A-type Lu₂O₃ (space group P3̄m1); TPSS; calculated energy band gap 3.71 eV [experiment: Lu2O3 (Ia-3): band gap = 5.79 eV (optical spectra)]
tetragonal TiGeO₄ (space group P4̄2₁m), 2:2 superlattice; SevenNet-0 (machine-learned potential); V/N 10.3 Å^3/atom